Computed values

## trigonal PtAgKF6 [No. 149]
PET-MAD-S 1.6+D3(BJ) (machine-learned potential) results
volume: 17.4 Å³ per atom

## cubic CdZn3S4 [No. 215]
PET-OMAD-S (machine-learned potential) results
volume: 20.5 Å³ per atom

## orthorhombic Al2TiIn3Sb6 [No. 25]
SevenNet-0 (machine-learned potential) results
volume: 33.5 Å³ per atom

## MoRu3Co2 [P-6m2]
SevenNet-0 (machine-learned potential) results
volume: 13.4 Å³ per atom

## orthorhombic ZrTaN2 [No. 26]
PET-OMAD-S (machine-learned potential) results
volume: 13.9 Å³ per atom

## tetragonal In2Mn [No. 123]
DFT (LDA) results
volume: 19.9 Å³ per atom

## CsCl-type RuV, -1% biaxial strain in the (111) plane
DFT (r2SCAN) results
volume: 13.2 Å³ per atom
measured: unstrained RuV (Pm-3m): volume = 13.37 Å³/atom (diffraction)

## orthorhombic Al6P3As2Sb [No. 25]
DFT (r2SCAN) results
volume: 22.6 Å³ per atom

## cubic Ba4O3 [No. 215], +1.2% biaxial strain in the (111) plane
mBEEF results
volume: 32.0 Å³ per atom

## monoclinic barium pyrovanadate [No. 12]
rev-vdW-DF2 results
volume: 18.2 Å³ per atom

## PtTe2 [P-3m1], -0.8% biaxial strain in the (0001) plane
rev-vdW-DF2 results
volume: 26.2 Å³ per atom
measured: unstrained PtTe2 (P-3m1): volume = 24.43 Å³/atom (diffraction)

## hexagonal RhMo3 [No. 194]
DFT-PBEsol results
volume: 14.9 Å³ per atom